Computed values

According to LDA, Ca₂Cu₃O₄Cl₂ [I4/mmm, No. 139] has a density of states within about 0.4 eV of the Fermi level of 0.286 states/eV per atom, a spin polarisation near the Fermi level of -0.51 % and a largest spin moment on one atom of 0.286 μB.
At the PBE level, Hf₃ZrO₈ [Pmm2, No. 25] (+1% uniaxial strain along [010]) shows a theoretical band gap of 4.4 eV.
At the LDA level, ScInGa₂O₆ [R3, No. 146] (-0.5% biaxial strain in the (0001) plane) shows a lattice constant a of 5.149 Å, a lattice constant c of 13.70 Å, a density of 6.260 g/cm³, a mean distance to the nearest neighbour of 1.950 Å, a shortest distance from O to its first shell of neighbours of 1.921 Å and a longest distance from O to its first shell of neighbours of 2.230 Å.
According to PBE, YScAlN₃ [Imm2, No. 44] (at 12 GPa) (remark: doubtful) has a mean electron effective mass of 0.27 electron masses.
According to PBE, Cu₂Se (cuprous selenide) [Pn-3m, No. 224] (remark: doubtful) has a longitudinal speed of sound in a polycrystal of 3.296 km/s, a transverse speed of sound in a polycrystal of 0.568 km/s and an elastic Debye temperature of 67.15 K. In experiments on Cu2Se (α, Fm-3m), the Debye temperature is 235 K.
According to LDA, NbSnSe₂Te₂ [P2/m, No. 10] (-1.5% biaxial strain in the (001) plane) has a density of states within about 0.2 eV of the Fermi level of 0.439 states/eV per atom.
According to PBE+D3(BJ), SnMgS2 [I4mm] has a volume of 21 Å³ per atom.
According to HSEsol, CdMn2O4 [Fddd] has a net magnetic moment of 0.0 μB per atom.
According to r2SCAN, Y₃ScIn₂N₆ [Pmmm, No. 47] (+3% biaxial strain in the (001) plane) has a volume of 14 Å³ per atom.
At the PBE+D2 level, RuCu₂Al₆ [I4/mmm, No. 139] (+3% biaxial strain in the (001) plane) shows a density of states within about 0.2 eV of the Fermi level of 0.439 states/eV per atom.
At the PW91 level, Fe (elemental iron) [I4/mmm, No. 139] shows a theoretical band gap of 0.0 eV. Experiment gives Fe (Im-3m) a band gap of 0 eV (a metal, no gap).
At the PBE level, TlGa₂P₃ [I-4m2, No. 119] shows a formation energy of -0.2 eV per atom.
At the SevenNet-l3i5+D3(BJ) (machine-learned potential) level, Ga6AlN3As4 [R3m] (+2% biaxial strain in the (0001) plane, other dimensions held) shows an energy relative to the unstrained cell of 7.375 meV/atom and a mean in-plane stress, positive in tension of 3.269 GPa.
According to LDA, Bi₅SbSe₂Te₇ [P3m1, No. 156] has a volume of 32 Å³ per atom.
At the PBE+D3(BJ) level, β-gallium monosulfide (+1.5% uniaxial strain along [1-100]) shows a static dielectric constant of 9. As measured, unstrained GaS (P63/mmc) has a static permittivity of 8.63 (average over crystal directions).
According to PBEsol, HfTiO₄ (hafnium titanate) [P-3m1, No. 164] has a hole mass (harmonic mean over directions) of 1.385 m_e.